1. FeRuBi2O6 (space group R3), ε_biax = -2% in the (11-20) plane: SevenNet-0 (machine-learned potential) strain-induced change in total energy 3.064 meV atom⁻¹, average in-plane stress (σ_xx + σ_yy)/2 (tensile > 0) -1.915 GPa
2. Sn2Ge3S2Te3 (space group Cm), uniaxial [010] strain of -1.6%: r²SCAN strain-induced change in total energy 1.259 meV atom⁻¹, uniaxial stress σ (positive in tension) -0.905 GPa
3. Ni2CaB2O6 (space group I-42m): r²SCAN net spin moment 0.00 Bohr magnetons per atom
4. TiCrCN (space group Cm), ε_biax = +1% in the (001) plane: PBEsol computed E_g 0.00 eV
5. Co3Mn (space group Cmmm): PBE net spin moment 1.90 Bohr magnetons per atom [expt.: Co0.75Mn0.25 (alloy, Fm-3m): saturation moment per atom = 0.5 μB (magnetisation)]
6. MoS2, atomically thin sheet, uniaxial strain of +1.6% in the sheet plane, transverse to the shortest primitive vector: r²SCAN strain-induced change in total energy 2.745 meV atom⁻¹, uniaxial membrane stress (negative in compression) 1.996 N/m
7. InPd (space group Pm-3m): MACE-MPA-0 (machine-learned potential) longitudinal sound speed in the polycrystalline material 3.636 km/s, transverse acoustic velocity v_T in polycrystalline form 1.517 km/s, θ_D from elastic constants 195.5 K
8. TiHfPb2O6 (space group P4mm): PBE cell volume per atom 13.9 A^3/atom
9. SnZnNiCo (space group P4mm): LDA mean density of states in a window of roughly ±0.2 eV centred on E_F 0.667 states/eV per atom, near-E_F spin polarization -0.42 %, largest local spin magnetic moment μ_spin 0.529 μB
10. ordered FeGe0.25Si0.75 (space group R3), ε_biax = +2% in the (0001) plane: PBE relative change in the (0001) interplanar spacing -1.252 %
11. MoSSe (space group P63mc): PBE0@PBE computed E_g 1.78 eV [expt.: MoSSe (P3m1): optical gap = 1.68 eV (film, 1 layer, photoluminescence)]
12. SnGe3Si2N8 (space group Pm), +4.5% shear strain between [010] and [001]: PBE m_e* 0.29 m0
13. CuLi2O2 (space group C2/c): revPBE mean density of states in a window of roughly ±0.4 eV centred on E_F 0.506 states/eV per atom, largest local spin magnetic moment μ_spin 0.000 μB [expt.: CuLi2O2 (orthorhombic Immm): ordered moment = 0.963 μB (single crystal, for Cu, 2 K, single-crystal neutron diffraction)]
14. Al2GaN3 (space group P3m1): PBE a-axis lattice constant 3.158 angstrom, cell length c 15.31 angstrom, ρ 4.162 g cm⁻³, mean NN distance 1.917 angstrom
15. ordered NbAs0.5P0.5 (space group P-6m2): MACE-MPA-0 (machine-learned potential) c44 144.5 GPa, Voigt-Reuss-Hill Poisson ratio ν_VRH 0.248, longitudinal sound speed in the polycrystalline material 6.706 km/s, transverse acoustic velocity v_T in polycrystalline form 3.884 km/s, θ_D from elastic constants 505.4 K
16. beta-Si3N4 (space group P63/m), +2.4% biaxial strain in the (0001) plane: PBEsol cell volume per atom 10.9 A^3/atom [expt.: unstrained Si3N4 (P63/m): volume = 10.40 Å³/atom (295 K, diffraction)]
17. GeScSbTe4 (space group I-4m2): PBE a-axis lattice constant 6.025 angstrom, cell length c 12.02 angstrom, ρ 5.704 g cm⁻³, mean NN distance 2.960 angstrom, minimum first-shell distance around Te 2.940 angstrom, longest Te bond length in the first coordination shell 3.049 angstrom
18. Ag2BaGeS4 (space group I-42m): LAK computed E_g 1.31 eV [expt.: band gap = 2.12 eV (tetragonal)]
19. ZnHgCd2S4 (space group P3m1), uniaxial [11-20] strain of -3%: PBEsol mean lateral strain ε_lat 1.024 %
20. ordered Hf0.75Zr0.25O2 (space group P-42m): PBE cell volume per atom 11.3 A^3/atom
21. HgPbSSe (space group P3m1), at 2 GPa: HSE06@PBE (remark: doubtful: the step to a band edge, which was taken from another method's bands, may not hold here) computed direct band gap 0.961 eV
22. MgZnCl4 (space group P-4m2), +2% uniaxial strain along [110]: HSE06@PBE computed E_g 5.60 eV
23. α-Fe: PBEsol ρ 8.452 g cm⁻³, mean NN distance 2.425 angstrom, a-axis lattice constant 2.800 angstrom, average of the 8 shortest interatomic distances from the Fe site 2.425 angstrom [expt.: density = 7.86 g/cm³ (pure), a = 2.86 Å (α, bcc, 293 K)]
24. Ag3Cu3Sn2 (space group Pmm2): revPBE computed E_g 0.00 eV
25. ZrPbO3 (space group Amm2), ε_biax = -1.6% in the (001) plane: PBEsol cell volume per atom 14.2 A^3/atom [expt.: unstrained ZrPbO3 (Amm2): volume = 14.36 Å³/atom (diffraction)]
26. Ni3Pd (space group Pmmn), no spin: LDA (remark: doubtful: it includes the strain energy of another functional's geometry) relative energy E_rel (FM-initialized state taken as zero) 47.25 meV per Ni atom
27. MnNi (space group P4/mmm), constrained to the PtMn lattice: LDA (remark: doubtful: the run may have ended in a false, metastable or unconverged electronic or spin state) mean density of states in a window of roughly ±0.4 eV centred on E_F 0.995 states/eV per atom, largest local spin magnetic moment μ_spin 3.242 μB
28. cuprite-type Ag2O (space group Pn-3m): PBEsol cell volume per atom 17.6 A^3/atom [expt.: volume = 17.50 Å³/atom (diffraction)]
29. monoclinic SnK2Br6, ε_biax = -1.5% in the (001) plane: PBEsol cell volume per atom 32.1 A^3/atom
30. ZrTiNbN3 (space group P3m1): PBEsol cell volume per atom 10.5 A^3/atom
31. PtPd2NiSi4 (space group Pm): PET-OMat-S (machine-learned potential) (remark: without LO-TO splitting) ω_max(Γ) 395 cm⁻¹
32. rhombohedral CoLaO3: PBEsol cell volume per atom 10.9 A^3/atom [expt.: CoLaO3 (Pm-3m): volume = 11.15 Å³/atom (diffraction)]